First-principles data

Sc3NiCu2Al3 (space group #189) / WC / average DOS within approximately ±0.2 eV of the Fermi level 0.579 states/eV per atom
NiWO4 (space group P2/c) / r2SCAN meta-GGA / average electron effective mass 1.02 m_0
Hf3Cu (space group #221) / optB88-vdW / formation energy per atom 0.07 eV atom⁻¹
Cu2Al3 (space group #139) / PET-OMat-S (machine-learned potential) / volume 14.1 Å^3/atom
La2Rh4IrAs3 (space group #115) / MACE-MPA-0 (machine-learned potential) (remark: without LO-TO splitting) / maximum zone-center phonon frequency (no LO-TO splitting) 232 cm⁻¹
C10H6Br2AgI4N2 (space group #2), under 1 GPa pressure / PBEsol+D3(BJ) (remark: doubtful: the average over energy may be far from the value at the Fermi level itself, and can even change the other way) / average DOS within approximately ±0.4 eV of the Fermi level 0.114 states/eV per atom
LiHF2 (space group #166) / DFT-LDA / K_0 62 GPa
NiAuSb4 (space group #123) / TM / volume 23.2 Å^3/atom
MgZnSe2 (space group R3m), +2.4% biaxial strain in the (10-10) plane / HSE06 hybrid DFT / volume 25.4 Å^3/atom
C14H12N2O4 (space group #2), under biaxial strain of +0.8% in the (001) plane / HSE06+D3 / calculated direct gap E_g,dir 4.198 eV / strain-induced change in total energy -0.041 meV atom⁻¹ / ⟨σ_∥⟩ (tension positive) 0.089 GPa
Cu5Hg (space group #65) / HSE06 hybrid DFT / formation energy per atom 0.03 eV atom⁻¹
CaPtFeGe2 (space group #119), constrained to the CaCuFeGe2 lattice / AM05 / calculated E_g 0.00 eV
Rb2Sc2Bi2S (space group #139) / r2SCAN meta-GGA / length of lattice vector a 4.989 Å / lattice constant c 18.79 Å / calculated density 5.049 g/cm^3 / mean nearest-neighbour distance 2.940 Å
NaTe (space group #55) / HSE06 hybrid DFT / calculated direct gap E_g,dir 0.819 eV
FePt5 (space group #12), under biaxial strain of +1% in the (100) plane / DFT (PBEsol) / volume 14.7 Å^3/atom
CsY2F7 (space group #65) / r2SCAN meta-GGA / calculated E_g 7.52 eV
CuCd2GaS4 (space group #31), constrained to the CuCd2GaSe4 lattice / M11 / strong optical absorption onset E_onset at 10 μm⁻¹ 6.742 eV / optical reflectivity at a wavelength of 589 nm 9.768 % / refractive index at 589 nm 1.909 / refractive index at 193 nm 2.317 / imaginary part of the refractive index at 193 nm 0.005
Ge2SiC (space group #166), under 2 GPa pressure / HSE06 hybrid DFT / average DOS within approximately ±0.2 eV of the Fermi level 0.111 states/eV per atom
MnFeCo2Ni (space group #42), +2.4% biaxial strain in (001), no Poisson relaxation / SevenNet-0 (machine-learned potential) (remark: doubtful: it relaxed to a cell whose proportions differ from the given one's by over 8%) / strain-induced change in total energy 19.43 meV atom⁻¹ / ⟨σ_∥⟩ (tension positive) 9.652 GPa
Ga (space group #205) / WC / calculated E_g 0.00 eV [measured: Ga (Cmce): band gap = 0 eV (a metal, no gap)]
Mn3Ga (space group #25) / HSE12s / magnetization M 3.33 μ_B/atom [measured: Mn3Ga (D0_22, I4/mmm): saturation moment per atom = 0.1 μB]
C10H10Au2Cl2N2S2 (space group #2) / r²SCAN+D3(BJ) / formation energy per atom -0.09 eV atom⁻¹
alpha-Ti3C2Si, [11-20]–[0001] shear strain: +0.75% / CHGNet 0.3.0 (machine-learned potential) / strain-induced change in total energy 0.154 meV atom⁻¹ / shear stress component 0.572 GPa
CaIr2Sn7 (space group #139) / BLYP / average DOS within approximately ±0.2 eV of the Fermi level 0.466 states/eV per atom
tetragonal perovskite KNbO3, +2% biaxial strain in (110), no Poisson relaxation / HSE06 hybrid DFT (remark: doubtful) / average electron effective mass 0.44 m_0
RbAgSiH6 (space group #149) / r2SCAN meta-GGA / formation energy per atom 0.09 eV atom⁻¹
YOs3B2 (space group P6/mmm) / r²SCAN+SOC / average DOS within approximately ±0.2 eV of the Fermi level 0.537 states/eV per atom
YbSrTi2O6 (space group #121), under 4 GPa pressure / HSE06 hybrid DFT (remark: 4f levels left out) / calculated direct gap E_g,dir 3.905 eV
BaSn6 (space group #63) / DFT (PBEsol) / average DOS within approximately ±0.4 eV of the Fermi level 0.350 states/eV per atom
Fe2AlB2 MAB phase, [100]–[001] shear strain: +5.4% / DFT (PBEsol) / calculated E_g 0.00 eV [measured: unstrained Fe2AlB2 (Cmmm): band gap = 0 eV (metallic, no gap)]
Cs2RbMnO4 (space group Imm2), spins parallel / r2SCAN meta-GGA / calculated E_g 1.98 eV
Ti5Mo4Ni (space group P4/mmm) / PET-OMat-S (machine-learned potential) (remark: without LO-TO splitting) / maximum zone-center phonon frequency (no LO-TO splitting) 263 cm⁻¹